HSE06 predicts that the manganese bismuth telluride MnBi2Te4 (R-3m) has a computed energy gap of 1.06 eV. Experimentally, it has a band gap of 0.17 eV (single crystal, 30 K, infrared interband onset).
r2SCAN gives Pb3Si2GeC6 (P31m) a harmonic mean of the directional hole effective masses of 0.274 m_0, a shear modulus (VRH average) of 98.71 GPa, a VRH-averaged elastic modulus E of 240.3 GPa, a highest zone-center phonon frequency of the computed cell of 794.9 1/cm and an E_mix (ref. PbSiC2 and PbGeC2, both P3m1) of -5.621 meV atom⁻¹.
r2SCAN predicts that a (100) slab of tetragonal ZrO2 (5.4 Å film) has a γ_surf of 1.87 J/m^2. In experiments on ZrO2 (tetragonal, P42/nmc), the mean surface energy is 0.9 J/m² (nanostructure, surface enthalpy, nanocrystalline samples, area from XRD crystallite size, oxide melt solution calorimetry).
PBEsol gives the (111) surface of L12 TaCo3 (Pm-3m) (10.4 Å film) a workfunction of 5.02 eV.
LDA gives a (10-10) film of Hf (about 11 Å thick, with Sc for the outermost Hf) a DOS within ~0.2 eV of E_F of 1.123 states/eV per atom.
PBEsol+D3(BJ) gives substitutional In on the Cd site (In_{Cd}) in cadmium chloride CdCl2 (P-4m2) (1 in 8) a total magnetization of the cell of 0.925 Bohr magnetons and a highest spin moment of any atom of 0.297 Bohr magnetons.
r2SCAN+rVV10 predicts that ordered Hf0.5Zr0.5S2 (P2_1/m) (remark: doubtful) has an electron effective mass m* of 0.62 m_0.
HSE03 gives cubic diamond (C) a computed minimum vertical band gap of 6.779 eV. When it is measured, the smallest direct gap is 7.12 eV (diamond, onset of direct absorption, natural diamond, optical absorption).
PBEsol predicts that a (010) slab of Hf-Ta compound HfTa3 (Cmmm) (9.5 Å film) has a mean distance to the closest neighbouring atom of 2.797 Å, a height difference between the highest and lowest nuclei in the film of 7.618 Å and a smallest interatomic separation of 2.730 Å.
PET-MAD-S 1.6 (machine-learned potential) gives Mo2C (Pbcn) a ΔE_f of -0.16 eV per atom. Experimentally, it has a formation enthalpy of -52.3 kJ/mol (orthorhombic, 298 K).
SevenNet-l3i5 (machine-learned potential) gives HfTiO4 (P21/m) a ΔE_f of -3.22 eV per atom. Experiment gives HfTiO4 (orthorhombic alpha-PbO2 type, disordered, Pbcn) a formation enthalpy of -2034 kJ/mol (powder, 298 K, oxide-melt solution calorimetry with tabulated oxide enthalpies).
MACE-MPA-0 (machine-learned potential) predicts that Na2Bi2S3O (Imm2) (remark: doubtful: the cell and its end members may not have kept one structure) has an E_mix (ref. NaBiS2 and NaBiO2, both I41/amd) of 85.15 meV atom⁻¹.
optB88-vdW predicts that a sheet of HfS3 (P21/m) (1 layer) has a valence band maximum below the vacuum level of 5.99 eV.
PBE predicts that the Cu-Ag-Cd compound CuAg7Cd4 (P-3m1) has a DOS within ~0.4 eV of E_F of 0.341 states/eV per atom.
r2SCAN predicts that the (10-11) surface of PtCu (R-3m) (6.9 Å film) (remark: doubtful: it includes the strain energy of another functional's geometry) has a γ_surf of 1.88 J/m^2.
PET-OMat-S (machine-learned potential) gives a neutral missing Sr atom (v_{Sr}) in Sr-Mg-Ti compound SrMg4Ti (P-6m2) (36-atom cell, from the pure elements) a defect formation enthalpy ΔH_f of 1.71 eV.